- AlBN2 (space group P-6m2): r2SCAN+rVV10 ρ_calc 2.095 g/cm³, mean nearest-neighbor separation 1.650 Å, length of lattice vector a 2.859 Å, length of lattice vector c 7.368 Å, avg. NN distance at the Al site (3 neighbors) 1.650 Å
- YInSc2Al2N6 (space group C2), uniaxial strain ∥ [010]: +1.6%: PET-OMAD-S (machine-learned potential) ΔE vs. the undeformed cell 2.792 meV atom⁻¹, tension-positive uniaxial stress 4.972 GPa
- molybdenum sulfoselenide (space group P-3m1), (0001) biaxial strain, ε = +0.8%: rev-vdW-DF2 electron effective mass 0.62 m0
- In3Ga2PAs4 (space group Imm2), +2.25% shear strain between [001] and [010]: PBE mean nearest-neighbor separation 2.559 Å, minimum first-shell distance around P 2.463 Å, d_max from P to its first coordination shell 2.600 Å
- TaVS5 (space group Pm): LDA atomic volume 19.4 Å3/atom
- CoAuCu (space group P3m1), 2.5 GPa: PBE electronic DOS in a window of about ±0.2 eV centered on the Fermi energy 0.912 states/eV per atom, largest local magnetic moment (spin contribution) 1.847 μ_B
- ordered Hg0.8Zn0.2Se (space group R3m), uniaxial strain ∥ [0001]: +2%: Stillinger-Weber (force field) atomic volume 27.2 Å3/atom
- sodium metaniobate (space group R3m): PBEsol atomic volume 12.4 Å3/atom [experiment: NaNbO3 (Pbcm): volume = 11.88 Å³/atom (diffraction)]
- VMo3C2 (space group Pc), (001) biaxial strain, ε = +1%: PBEsol length of lattice vector a 4.697 Å, cell length b 6.006 Å, length of lattice vector c 5.090 Å, ρ_calc 8.392 g/cm³, mean nearest-neighbor separation 2.053 Å, minimum first-shell distance around Mo 2.072 Å
- lanthanum aluminium oxide (space group Imma), (001) biaxial strain, ε = +3.6%: r2SCAN+D4 ΔE vs. the undeformed cell 35.30 meV atom⁻¹, average in-plane stress (σxx + σyy)/2 (tensile > 0) 14.09 GPa
- GaP (space group F-43m), on the lattice of GaAs: PBE bulk modulus B0 39 GPa [experiment: unstrained GaP (cubic, F-43m): bulk modulus = 89 GPa]
- MoSeTe (space group P21/m), -0.8% biaxial strain in the (001) plane: PBE+D3(BJ) atomic volume 22.2 Å3/atom
- IrAl3 (space group R-3m), uniaxial strain ∥ [1-100]: -0.8%: LAK (remark: doubtful) mean magnitude of the group velocity on the Fermi surface 6.890 10⁵ m/s
- elemental cerium (space group Im-3m): SCAN (remark: doubtful: it includes the strain energy of another functional's geometry) energy relative to fcc 289.4 meV atom⁻¹
- Cs2LiSbBr6 (space group P4/mmm): HSE06 calculated minimum direct band gap 0.342 eV
- hafnium(IV) silicate (space group F-43m), (001)-plane biaxial strain: -2.25%, cell clamped out of plane: PBE ΔE vs. the undeformed cell 18.14 meV atom⁻¹, average in-plane stress (σxx + σyy)/2 (tensile > 0) -5.547 GPa